Computed values

CsTlO₂ [#194] by GW (G0W0@r2SCAN) => theoretical band gap 2.2 eV
Ge2Te3 [R-3m] by HSE06 => theoretical band gap 0.0 eV
pyrochlore cadmium pyroantimonate by an optimally tuned hybrid with spin-orbit coupling => theoretical band gap 2.8 eV
CsSmGeSe₄ [#19] by HSE06 (remark: 4f levels left out) => theoretical band gap 2.6 eV; vs observed: band gap 2.2 eV (orthorhombic)
Ba₂TiOF₆ [#9] by HSE06 => theoretical band gap 6.0 eV
Zn₂AlO₂N [#36] by DD-RSH-CAM with spin-orbit coupling => theoretical band gap 4.4 eV
Mg2Au6Ga [P42/mnm] by r²SCAN => theoretical band gap 0.0 eV
LaSnF₇ [#14] by HSE06 => theoretical band gap 7.8 eV
Sr5Si2P [I4/mcm] by r²SCAN => theoretical band gap 0.0 eV
Cd5TeS4 [I-4m2] by r2SCAN+rVV10 => theoretical band gap 0.9 eV; vs observed: CdS0.8Te0.2 (alloy, wurtzite, P63mc): optical gap 2.0 eV (film, direct allowed transition, optical transmission)
monoclinic lithium carbonate by DD-r2SCANH => theoretical band gap 10.3 eV; vs observed: optical gap 7.5 eV (roughly, between 7.1 and 7.6 eV by the onset's assumed shape, at 295 K, by reflection electron energy loss spectroscopy)
K₂PdO₂ [#71], start: r²SCAN by GW (G0W0@r2SCAN) => theoretical band gap 3.7 eV
Hg4TeS3 [Pmn21] by HSE06 => theoretical band gap 0.3 eV
LaAsP [#14] by r2SCAN+rVV10 => theoretical band gap 0.2 eV
Zn₃MnS₄ [#156] by HSE06 => theoretical band gap 3.4 eV
CaSnO3 [Pnma] by G0W0 with spin-orbit coupling => theoretical band gap 4.8 eV; vs observed: optical gap 4.44 eV (perovskite)
Ag3AsS4 [Pmn21] by an optimally tuned hybrid with spin-orbit coupling => theoretical band gap 1.9 eV
Ba₂HgO₂I₂ [#12] by HSEsol => theoretical band gap 4.2 eV
calcium pyrovanadate [#2] by GW (G0W0@r2SCAN) => theoretical band gap 5.8 eV
Cs₂InH₅ [#123] by HSE06 => theoretical band gap 2.5 eV
Cu₂CdSnTeS₃ [#8] by HSE06 => theoretical band gap 0.9 eV
Gd₄Te₇ [#111] by r²SCAN => theoretical band gap 0.0 eV
Mo₂Te₃Se [#156] by r2SCAN+rVV10 => theoretical band gap 0.7 eV
AgZn₂AlSe₄ [#121] by HSE06 => theoretical band gap 2.2 eV
ZrSn₂O₆ [#136] by r²SCAN => theoretical band gap 3.2 eV
chalcopyrite copper gallium diselenide by HSE06 => theoretical band gap 1.4 eV; vs observed: band gap 1.68 eV (chalcopyrite, 300 K)
Ca6Al7O16F [I-42d] by HSE06 => theoretical band gap 5.5 eV
ZnBe3O4 [I-42m] by DD-r2SCANH with spin-orbit coupling => theoretical band gap 8.1 eV
Zn2SnGeN4 [Pc] by HSE06 => theoretical band gap 2.2 eV
BaW2O4(PO4)2 [P21/c] by HSE06 => theoretical band gap 5.3 eV
cristobalite-type phosphorus oxynitride [#24], start: r²SCAN by GW (G0W0@r2SCAN) => theoretical band gap 8.1 eV
zinc orthotitanate [#95] by r2SCANh => theoretical band gap 3.8 eV; vs observed: Zn2TiO4 (cubic inverse spinel, Fd-3m): optical gap 3.44 eV (direct Tauc plot, phase assigned within multiphase powder, diffuse reflectance Tauc plot)